{"formula": "Cd4 Hg1 Se5(11-20) surface", "sg": "R3m", "case": "slab thickness = 6.5 Å", "xc": "HSEsol", "calculated band gap [eV]": 2.03}
{"formula": "C1 Ge4 Si5", "sg": "I-4", "xc": "ωB97X", "calculated band gap [eV]": 5.43}
{"formula": "PdAg2F5", "sg": "C2/c", "xc": "HSE", "calculated band gap [eV]": 0.00}
{"formula": "RbCuCl3", "sg": "I4/mmm", "case": "(100) surface, 6.8 Å film", "xc": "GGA-PBEsol", "calculated band gap [eV]": 0.65}
{"formula": "Cs5CuBi2", "sg": "R-3m", "xc": "HSEsol", "calculated band gap [eV]": 0.88}
{"formula": "Ti2CAs", "sg": "R-3m", "xc": "r²SCAN", "calculated band gap [eV]": 0.00}
{"formula": "Ag3 F2 Se1(010) surface", "sg": "Immm", "case": "slab thickness = 5.2 Å", "xc": "HSE03+SOC", "calculated band gap [eV]": 0.00}
{"formula": "PtNi2Ga", "sg": "I-4m2", "xc": "DFT-LDA", "calculated band gap [eV]": 0.00}
{"formula": "Ir4 Mn1", "sg": "I4/m", "xc": "PBEsol+DMFT", "remark": "not the ground state", "calculated band gap [eV]": 0.00}
{"formula": "Pb4 Se4 Sn1 Te1(010) surface", "sg": "Cm", "case": "slab thickness = 8.7 Å", "experiment": "bulk Pb4 Se4 Sn1 Te1 (alloy, Fm-3m): band gap = 0.14 eV (300 K, handbook value)", "xc": "HSE", "calculated band gap [eV]": 1.41}
{"formula": "Pb1 S2 Se1 Sn2(110) surface", "sg": "Cmc21", "case": "slab thickness = 11.3 Å", "xc": "HISS", "remark": "doubtful: the cell's symmetry or starting geometry may have kept it from a lower structure", "calculated band gap [eV]": 2.06}
{"formula": "As2 Cd2 K1 Rb1", "sg": "P-3m1", "xc": "r²SCAN", "calculated band gap [eV]": 0.18}
{"formula": "As1 S2 Y3", "sg": "Immm", "xc": "HSE", "calculated band gap [eV]": 0.00}
{"formula": "O1 Zn1 Zr3(110) surface", "sg": "Cmcm", "case": "slab thickness = 12.9 Å", "xc": "HSE", "calculated band gap [eV]": 0.00}
{"formula": "MgZn2Se2Te", "sg": "Imm2", "case": "(100) surface, 6.2 Å film", "xc": "HISS", "calculated band gap [eV]": 3.37}
{"formula": "As1 Fe2 Pt2 Sb3 Zr4", "sg": "C2", "xc": "r²SCAN", "calculated band gap [eV]": 1.21}
{"formula": "Al1 Ba3 N3(0001) surface", "sg": "P63/m", "case": "slab thickness = 11.1 Å", "xc": "TM", "calculated band gap [eV]": 0.45}
{"formula": "Hg2 Se5 Zn3(100) surface", "sg": "Imm2", "case": "slab thickness = 6.2 Å", "xc": "HISS", "calculated band gap [eV]": 2.50}
{"formula": "Y2SeSTe", "sg": "Imm2", "xc": "HSE", "calculated band gap [eV]": 2.40}
{"formula": "Mo3 Rb1 Se3(10-10) surface", "sg": "P63/m", "case": "slab thickness = 8.0 Å", "xc": "MGGAC", "calculated band gap [eV]": 0.00}
{"formula": "Cd1 Hg1 O2", "sg": "C2/m", "xc": "GGA-PBEsol", "calculated band gap [eV]": 0.32}
{"formula": "In2 S1 Te4", "sg": "C2/m", "xc": "HSE06+D3", "calculated band gap [eV]": 1.16}
{"formula": "Ag2 Cu4 Ni1(100) surface", "sg": "I4mm", "case": "slab thickness = 6.9 Å", "xc": "r2SCAN+rVV10", "calculated band gap [eV]": 0.00}
{"formula": "Ag2 Ga1 In1 S4", "sg": "C2/m", "xc": "HSE", "calculated band gap [eV]": 1.88}
{"formula": "Ba2 S3 Se1 Ti1(010) surface", "sg": "Immm", "case": "slab thickness = 4.9 Å", "xc": "GGA-PBEsol", "calculated band gap [eV]": 1.19}
{"formula": "Mg6Ga2N", "sg": "Fm-3m", "case": "(111) surface, 14.9 Å film", "xc": "MS-PBEl", "calculated band gap [eV]": 0.00}
{"formula": "In1 O3 Sn1", "sg": "P-31m", "xc": "DD-r2SCANH", "calculated band gap [eV]": 3.02}
{"formula": "H6 Pt1 Sr2(110) surface", "sg": "Cmce", "case": "slab thickness = 7.7 Å", "xc": "N12-SX", "calculated band gap [eV]": 2.95}
{"formula": "MgPbBr4", "sg": "P2/m", "case": "sheet, 1 layer", "xc": "TASK", "calculated band gap [eV]": 4.61}
{"formula": "Ca1 Cu4 Zn4", "sg": "I4/m", "xc": "HSE", "calculated band gap [eV]": 0.00}
{"formula": "CrB-type niobium monoboride(100) surface", "case": "slab thickness = 4.9 Å", "experiment": "bulk NbB (B_f, Cmcm): band gap = 0 eV (a metal, no gap)", "xc": "HSE", "calculated band gap [eV]": 0.00}
{"formula": "Mo2 Nb3 W1(001) surface", "sg": "Imma", "case": "slab thickness = 20.3 Å", "xc": "HSE", "calculated band gap [eV]": 0.00}